{"compound": "MoCoSi", "space_group": "F-43m, No. 216", "method": "PBE", "mean atomic volume [A^3/atom]": 14.2}
{"compound": "Hf3TiNb2N6", "space_group": "P-3m1, No. 164", "system": "biaxially strained by -0.75% in the (0001) plane", "method": "PET-OMat-S (machine-learned potential)", "mean atomic volume [A^3/atom]": 11.1}
{"compound": "zincblende GaBi", "system": "uniaxially strained by -0.8% along [001]", "method": "r²SCAN", "mean atomic volume [A^3/atom]": 32.0}
{"compound": "MnS", "space_group": "R-3m", "system": "+1.5% biaxial strain in the (10-10) plane", "method": "PBEsol", "mean atomic volume [A^3/atom]": 16.2, "lab value": "unstrained MnS (F-43m): volume 21.95 Å³/atom (diffraction)"}